With DFT-r2SCAN, we obtain for Ru$_{2}$B$_{3}$ (space group P6$_{3}$/mmc) a V/N of 9.3 Å3/atom. Experiment gives Ru2B3 (P63/mmc) a volume of 9.36 Å³/atom (diffraction).
With DFT-r2SCAN, we obtain for VSiP (space group P4/nmm) a mass density of 4.61 g/cm3, a decomposition energy ΔE$_{d}$ (compound minus competing phases) of 78 meV atom⁻¹, a cohesive energy E$_{c}$ of 4.78 eV/atom and a density of states at the Fermi energy of 0.16 per eV per atom.
Calculations on K$_{2}$NaGaH$_{6}$ (space group Fm$\bar{3}$m) with DFT-HSE06 yield a calculated bandgap of 2.02 eV.
With DFT-r2SCAN, we obtain for ErGa$_{2}$ (space group Imma) a ΔE$_{f}$ of -0.69 eV/atom.